Calculations on Tl2SnO3 (space group #62) with r2SCANh yield an ε∞ of 6.12, a lowest optical phonon frequency ω_opt(Γ) of 24 1/cm and a max. Gamma-point phonon frequency (incl. LO/TO splitting) of 596 1/cm. With r2SCAN meta-GGA, we obtain for the (111) surface of B19 WIr a specific surface energy of 3.22 J/m². Calculations on Li3BiS3 (space group #148) with r2SCAN, of the electrons alone, at long wavelengths yield an optical birefringence of 0.058 and an index of refraction (n) of 2.437. With r2SCAN meta-GGA, we obtain for Sc2WO6 (space group #136) an incompressibility of 201 GPa. With r2SCAN meta-GGA, we obtain for the (130) surface of Ce3GeTe2 (space group C2/m) a work function Φ of 3.34 eV. Calculations on Ti4Co7Ge6 (space group Im-3m) with r2SCAN meta-GGA yield a magnetization M of 0.06 Bohr magnetons per atom. With GGA-PBEsol, we obtain for the (210) surface of Zr5AlSn2 (space group #140) a specific surface energy of 1.82 J/m². Calculations on OsPt3Si4 (space group #6) with r2SCAN meta-GGA yield a magnetization M of 0.00 Bohr magnetons per atom. Calculations on CsCu5S3 (space group Pmma) with HSE06 hybrid DFT yield a calculated VBM–CBM gap of 1.24 eV. Experiment gives it a band gap of 1.41 eV (UV-vis diffuse reflectance). Calculations on CsV3O6(SeO3)2 (space group #173) with r2SCAN+U yield an incompressibility of 40 GPa. With r2SCAN+rVV10, we obtain for Cd2Sn2Sb3P (space group C2) a magnetization M of 0.00 Bohr magnetons per atom. With AMSET (on r2SCAN's bands), we obtain for NaBO2 (space group #167) (wavelength: 248, thickness: 2000, diameter: 50, bias: 3, gap: HSE06, bands: semilocal, hole mobility: 0.5) (remark: with an input set by hand) a photodiode electron mobility μn of 12.7 cm² V⁻¹ s⁻¹. With GGA-PBEsol, we obtain for Sc6Se2S3 (space group #12) a density ρ of 4.13 g/cm³, an energy above the convex hull of competing phases of 46 meV/atom and a total DOS at the Fermi energy of 0.46 per eV per atom. With r2SCAN meta-GGA, we obtain for the (10-10) surface of Lu2NS (space group #194) a work function Φ of 2.68 eV. Calculations on monoclinic ZrO2 with HSE06 hybrid DFT (remark: without LO-TO splitting) yield a maximum zone-center phonon frequency (no LO-TO splitting) of 758 1/cm. When it is measured, the highest zone-centre phonon is 757 cm⁻¹ (monoclinic, highest Raman-active mode, Raman spectroscopy). Calculations on the (001) surface of KAlTi3O8 (space group #8) with r2SCAN meta-GGA yield a specific surface energy of 0.94 J/m².